Simulation summary

hexagonal InSc2N (P63/mmc) was studied in r²SCAN (remark: metallic, and in good metals electrons carry most of the heat), where its electronic part of the thermal conductivity at 300 K derived from the electrical resistivity via the W–F law equals 34 W/mK, its ratio of bulk to shear moduli (K/G) equals 1.44, its longitudinal sound velocity equals 6.28 km/s, its transverse acoustic velocity equals 3.77 km/s, its mean acoustic wave velocity equals 4.17 km/s, its Θ_D equals 482 K and its κ_ph,min equals 1.2 W/mK.
Within r²SCAN, tetragonal Co4FeMn3 (P4/mmm) (remark: metallic, and in good metals electrons carry most of the heat) is found to have an electronic contribution to the thermal conductivity (WF law, PBEsol, 300 K) of 67 W/mK, a ratio of bulk to shear moduli (K/G) of 1.74, a longitudinal sound velocity of 6.62 km/s, a transverse acoustic velocity of 3.77 km/s, a mean acoustic wave velocity of 4.19 km/s, a Θ_D of 553 K and a κ_ph,min of 1.5 W/mK.
Within r²SCAN, cubic InAg2Nd (Fm-3m) (remark: metallic, and in good metals electrons carry most of the heat) is found to have an electronic part of the thermal conductivity at 300 K derived from the electrical resistivity via the W–F law of 26 W/mK, a ratio of bulk to shear moduli (K/G) of 3.21, a longitudinal sound velocity of 3.55 km/s, a transverse acoustic velocity of 1.67 km/s, a mean acoustic wave velocity of 1.88 km/s, a Θ_D of 199 K and a κ_ph,min of 0.48 W/mK.
rhombohedral AlNi3Mg2 (R-3m) was studied in r²SCAN (remark: metallic, and in good metals electrons carry most of the heat), where its electronic part of the thermal conductivity at 300 K derived from the electrical resistivity via the W–F law equals 80 W/mK, its ratio of bulk to shear moduli (K/G) equals 1.68, its longitudinal sound velocity equals 6.54 km/s, its transverse acoustic velocity equals 3.77 km/s, its mean acoustic wave velocity equals 4.18 km/s, its Θ_D equals 522 K and its κ_ph,min equals 1.4 W/mK.
tetragonal Al3SrSi (I4mm) was studied in r²SCAN (remark: metallic, and in good metals electrons carry most of the heat), where its electronic part of the thermal conductivity at 300 K derived from the electrical resistivity via the W–F law equals 38 W/mK, its ratio of bulk to shear moduli (K/G) equals 1.78, its longitudinal sound velocity equals 5.90 km/s, its transverse acoustic velocity equals 3.35 km/s, its mean acoustic wave velocity equals 3.72 km/s, its Θ_D equals 400 K and its κ_ph,min equals 0.91 W/mK.
tetragonal Pd4Mo (I4/m) was studied in r²SCAN (remark: metallic, and in good metals electrons carry most of the heat), where its electronic part of the thermal conductivity at 300 K derived from the electrical resistivity via the W–F law equals 29 W/mK, its ratio of bulk to shear moduli (K/G) equals 2.62, its longitudinal sound velocity equals 5.31 km/s, its transverse acoustic velocity equals 2.67 km/s, its mean acoustic wave velocity equals 2.99 km/s, its Θ_D equals 363 K and its κ_ph,min equals 0.98 W/mK.
orthorhombic RuLa3 (Pnma) was studied in r²SCAN (remark: metallic, and in good metals electrons carry most of the heat), where its electronic part of the thermal conductivity at 300 K derived from the electrical resistivity via the W–F law equals 1.9 W/mK, its ratio of bulk to shear moduli (K/G) equals 2.88, its longitudinal sound velocity equals 2.82 km/s, its transverse acoustic velocity equals 1.38 km/s, its mean acoustic wave velocity equals 1.55 km/s, its Θ_D equals 146 K and its κ_ph,min equals 0.31 W/mK.
Within r²SCAN, tetragonal Sc2Y2O (P4/mmm) (remark: metallic, and in good metals electrons carry most of the heat) is found to have an electronic part of the thermal conductivity at 300 K derived from the electrical resistivity via the W–F law of 12 W/mK, a ratio of bulk to shear moduli (K/G) of 1.50, a longitudinal sound velocity of 5.51 km/s, a transverse acoustic velocity of 3.27 km/s, a mean acoustic wave velocity of 3.62 km/s, a Θ_D of 386 K and a κ_ph,min of 0.86 W/mK.
Within r²SCAN, tetragonal Pt5YSb (P4/mmm) (remark: metallic, and in good metals electrons carry most of the heat) is found to have an electronic part of the thermal conductivity at 300 K derived from the electrical resistivity via the W–F law of 43 W/mK, a ratio of bulk to shear moduli (K/G) of 3.11, a longitudinal sound velocity of 4.06 km/s, a transverse acoustic velocity of 1.93 km/s, a mean acoustic wave velocity of 2.17 km/s, a Θ_D of 246 K and a κ_ph,min of 0.64 W/mK.
orthorhombic Mo3Ti (Immm) was studied in r²SCAN (remark: metallic, and in good metals electrons carry most of the heat), where its electronic part of the thermal conductivity at 300 K derived from the electrical resistivity via the W–F law equals 82 W/mK, its ratio of bulk to shear moduli (K/G) equals 2.62, its longitudinal sound velocity equals 6.18 km/s, its transverse acoustic velocity equals 3.11 km/s, its mean acoustic wave velocity equals 3.49 km/s, its Θ_D equals 415 K and its κ_ph,min equals 1.1 W/mK.
ZrCoGa5 (P4/mmm) was studied in r²SCAN (remark: metallic, and in good metals electrons carry most of the heat), where its electronic part of the thermal conductivity at 300 K derived from the electrical resistivity via the W–F law equals 43 W/mK, its ratio of bulk to shear moduli (K/G) equals 1.87, its longitudinal sound velocity equals 5.24 km/s, its transverse acoustic velocity equals 2.93 km/s, its mean acoustic wave velocity equals 3.26 km/s, its Θ_D equals 386 K and its κ_ph,min equals 0.98 W/mK.
Within r²SCAN, trigonal Ga2Pt3PdY2 (P3m1) (remark: metallic, and in good metals electrons carry most of the heat) is found to have an electronic part of the thermal conductivity at 300 K derived from the electrical resistivity via the W–F law of 33 W/mK, a ratio of bulk to shear moduli (K/G) of 2.99, a longitudinal sound velocity of 4.15 km/s, a transverse acoustic velocity of 1.99 km/s, a mean acoustic wave velocity of 2.24 km/s, a Θ_D of 252 K and a κ_ph,min of 0.64 W/mK.
tetragonal WZr2Si2 (P4/mbm) was studied in r²SCAN (remark: metallic, and in good metals electrons carry most of the heat), where its electronic part of the thermal conductivity at 300 K derived from the electrical resistivity via the W–F law equals 16 W/mK, its ratio of bulk to shear moduli (K/G) equals 1.54, its longitudinal sound velocity equals 6.40 km/s, its transverse acoustic velocity equals 3.77 km/s, its mean acoustic wave velocity equals 4.18 km/s, its Θ_D equals 484 K and its κ_ph,min equals 1.2 W/mK.
Within r²SCAN, Mg6RhIn2 (P-62m) (remark: metallic, and in good metals electrons carry most of the heat) is found to have an electronic contribution to the thermal conductivity (WF law, PBEsol, 300 K) of 57 W/mK, a ratio of bulk to shear moduli (K/G) of 1.73, a longitudinal sound velocity of 4.68 km/s, a transverse acoustic velocity of 2.67 km/s, a mean acoustic wave velocity of 2.97 km/s, a Θ_D of 322 K and a κ_ph,min of 0.74 W/mK.
Within r²SCAN, tetragonal Sn2Rh2Ba (I4/mmm) (remark: metallic, and in good metals electrons carry most of the heat) is found to have an electronic part of the thermal conductivity at 300 K derived from the electrical resistivity via the W–F law of 31 W/mK, a ratio of bulk to shear moduli (K/G) of 1.95, a longitudinal sound velocity of 3.75 km/s, a transverse acoustic velocity of 2.07 km/s, a mean acoustic wave velocity of 2.31 km/s, a Θ_D of 237 K and a κ_ph,min of 0.52 W/mK.
orthorhombic AlNi4La (Cmmm) was studied in r²SCAN (remark: metallic, and in good metals electrons carry most of the heat), where its electronic part of the thermal conductivity at 300 K derived from the electrical resistivity via the W–F law equals 38 W/mK, its ratio of bulk to shear moduli (K/G) equals 2.32, its longitudinal sound velocity equals 5.29 km/s, its transverse acoustic velocity equals 2.77 km/s, its mean acoustic wave velocity equals 3.10 km/s, its Θ_D equals 377 K and its κ_ph,min equals 1.0 W/mK. Measurements on AlNi4La (alloy, P6/mmm) find a mean speed of sound of 3.11 km/s (from resonant ultrasound moduli at 3 K) and a Debye temperature of 375 K (from elastic constants, from resonant ultrasound moduli at 3 K).
tetragonal ZnIrRhTa (I-4m2) was studied in r²SCAN (remark: metallic, and in good metals electrons carry most of the heat), where its electronic part of the thermal conductivity at 300 K derived from the electrical resistivity via the W–F law equals 63 W/mK, its ratio of bulk to shear moduli (K/G) equals 2.49, its longitudinal sound velocity equals 5.06 km/s, its transverse acoustic velocity equals 2.59 km/s, its mean acoustic wave velocity equals 2.90 km/s, its Θ_D equals 353 K and its κ_ph,min equals 0.95 W/mK.
ZrCu2Si2 (I4/mmm) was studied in r²SCAN (remark: metallic, and in good metals electrons carry most of the heat), where its electronic part of the thermal conductivity at 300 K derived from the electrical resistivity via the W–F law equals 28 W/mK, its ratio of bulk to shear moduli (K/G) equals 2.02, its longitudinal sound velocity equals 6.34 km/s, its transverse acoustic velocity equals 3.46 km/s, its mean acoustic wave velocity equals 3.86 km/s, its Θ_D equals 474 K and its κ_ph,min equals 1.3 W/mK.
GaTa2C MAX phase (P63/mmc) was studied in r²SCAN (remark: metallic, and in good metals electrons carry most of the heat), where its electronic part of the thermal conductivity at 300 K derived from the electrical resistivity via the W–F law equals 38 W/mK, its ratio of bulk to shear moduli (K/G) equals 1.73, its longitudinal sound velocity equals 5.36 km/s, its transverse acoustic velocity equals 3.06 km/s, its mean acoustic wave velocity equals 3.40 km/s, its Θ_D equals 419 K and its κ_ph,min equals 1.1 W/mK.
hexagonal NbTiCAs (P63mc) was studied in r²SCAN (remark: metallic, and in good metals electrons carry most of the heat), where its electronic part of the thermal conductivity at 300 K derived from the electrical resistivity via the W–F law equals 27 W/mK, its ratio of bulk to shear moduli (K/G) equals 1.48, its longitudinal sound velocity equals 7.43 km/s, its transverse acoustic velocity equals 4.43 km/s, its mean acoustic wave velocity equals 4.90 km/s, its Θ_D equals 609 K and its κ_ph,min equals 1.6 W/mK.
Within r²SCAN, Heusler AlZrCu2 (remark: metallic, and in good metals electrons carry most of the heat) is found to have an electronic part of the thermal conductivity at 300 K derived from the electrical resistivity via the W–F law of 44 W/mK, a ratio of bulk to shear moduli (K/G) of 2.55, a longitudinal sound velocity of 5.61 km/s, a transverse acoustic velocity of 2.85 km/s, a mean acoustic wave velocity of 3.19 km/s, a Θ_D of 386 K and a κ_ph,min of 1.0 W/mK.
Within r²SCAN, V8GaC4 (C2/m) (remark: metallic, and in good metals electrons carry most of the heat) is found to have an electronic part of the thermal conductivity at 300 K derived from the electrical resistivity via the W–F law of 7.2 W/mK, a ratio of bulk to shear moduli (K/G) of 2.44, a longitudinal sound velocity of 7.44 km/s, a transverse acoustic velocity of 3.83 km/s, a mean acoustic wave velocity of 4.29 km/s, a Θ_D of 572 K and a κ_ph,min of 1.7 W/mK.
SrCaGaSi (Amm2) was studied in r²SCAN (remark: metallic, and in good metals electrons carry most of the heat), where its electronic part of the thermal conductivity at 300 K derived from the electrical resistivity via the W–F law equals 16 W/mK, its ratio of bulk to shear moduli (K/G) equals 1.31, its longitudinal sound velocity equals 5.03 km/s, its transverse acoustic velocity equals 3.09 km/s, its mean acoustic wave velocity equals 3.41 km/s, its Θ_D equals 338 K and its κ_ph,min equals 0.69 W/mK.
Within r²SCAN, trigonal Hf2C (P-3m1) (remark: metallic, and in good metals electrons carry most of the heat) is found to have an electronic part of the thermal conductivity at 300 K derived from the electrical resistivity via the W–F law of 28 W/mK, a ratio of bulk to shear moduli (K/G) of 2.25, a longitudinal sound velocity of 4.34 km/s, a transverse acoustic velocity of 2.29 km/s, a mean acoustic wave velocity of 2.56 km/s, a Θ_D of 300 K and a κ_ph,min of 0.77 W/mK.
Within r²SCAN, orthorhombic NbTa2Ge6 (C222) (remark: metallic, and in good metals electrons carry most of the heat) is found to have an electronic part of the thermal conductivity at 300 K derived from the electrical resistivity via the W–F law of 15 W/mK, a ratio of bulk to shear moduli (K/G) of 1.37, a longitudinal sound velocity of 5.57 km/s, a transverse acoustic velocity of 3.39 km/s, a mean acoustic wave velocity of 3.75 km/s, a Θ_D of 442 K and a κ_ph,min of 1.1 W/mK.
hexagonal AuSrSi (P-6m2) was studied in r²SCAN (remark: metallic, and in good metals electrons carry most of the heat), where its electronic part of the thermal conductivity at 300 K derived from the electrical resistivity via the W–F law equals 33 W/mK, its ratio of bulk to shear moduli (K/G) equals 2.15, its longitudinal sound velocity equals 3.95 km/s, its transverse acoustic velocity equals 2.12 km/s, its mean acoustic wave velocity equals 2.36 km/s, its Θ_D equals 242 K and its κ_ph,min equals 0.54 W/mK.
Within r²SCAN, hexagonal Zn3Cu2Ca (P6/mmm) (remark: metallic, and in good metals electrons carry most of the heat) is found to have an electronic part of the thermal conductivity at 300 K derived from the electrical resistivity via the W–F law of 79 W/mK, a ratio of bulk to shear moduli (K/G) of 2.16, a longitudinal sound velocity of 4.69 km/s, a transverse acoustic velocity of 2.51 km/s, a mean acoustic wave velocity of 2.81 km/s, a Θ_D of 331 K and a κ_ph,min of 0.85 W/mK.
ErNiP (P63/mmc) was studied in r²SCAN (remark: metallic, and in good metals electrons carry most of the heat), where its electronic part of the thermal conductivity at 300 K derived from the electrical resistivity via the W–F law equals 26 W/mK, its ratio of bulk to shear moduli (K/G) equals 1.95, its longitudinal sound velocity equals 5.16 km/s, its transverse acoustic velocity equals 2.84 km/s, its mean acoustic wave velocity equals 3.17 km/s, its Θ_D equals 372 K and its κ_ph,min equals 0.94 W/mK.
trigonal Ag3MgY2 (P-3m1) was studied in r²SCAN (remark: metallic, and in good metals electrons carry most of the heat), where its electronic part of the thermal conductivity at 300 K derived from the electrical resistivity via the W–F law equals 13 W/mK, its ratio of bulk to shear moduli (K/G) equals 3.30, its longitudinal sound velocity equals 3.86 km/s, its transverse acoustic velocity equals 1.80 km/s, its mean acoustic wave velocity equals 2.02 km/s, its Θ_D equals 215 K and its κ_ph,min equals 0.53 W/mK.
Within r²SCAN, hexagonal Sn3Zr5O (P63/mcm) (remark: metallic, and in good metals electrons carry most of the heat) is found to have an electronic part of the thermal conductivity at 300 K derived from the electrical resistivity via the W–F law of 10 W/mK, a ratio of bulk to shear moduli (K/G) of 1.93, a longitudinal sound velocity of 5.32 km/s, a transverse acoustic velocity of 2.95 km/s, a mean acoustic wave velocity of 3.28 km/s, a Θ_D of 362 K and a κ_ph,min of 0.85 W/mK.
Within r²SCAN, monoclinic AlCu (P21/m) (remark: metallic, and in good metals electrons carry most of the heat) is found to have an electronic part of the thermal conductivity at 300 K derived from the electrical resistivity via the W–F law of 110 W/mK, a ratio of bulk to shear moduli (K/G) of 1.81, a longitudinal sound velocity of 6.15 km/s, a transverse acoustic velocity of 3.47 km/s, a mean acoustic wave velocity of 3.86 km/s, a Θ_D of 482 K and a κ_ph,min of 1.3 W/mK.
Within r²SCAN, tetragonal Zr4MgN5 (I4/m) (remark: metallic, and in good metals electrons carry most of the heat) is found to have an electronic contribution to the thermal conductivity (WF law, PBEsol, 300 K) of 47 W/mK, a ratio of bulk to shear moduli (K/G) of 1.45, a longitudinal sound velocity of 8.48 km/s, a transverse acoustic velocity of 5.08 km/s, a mean acoustic wave velocity of 5.62 km/s, a Θ_D of 736 K and a κ_ph,min of 2.0 W/mK.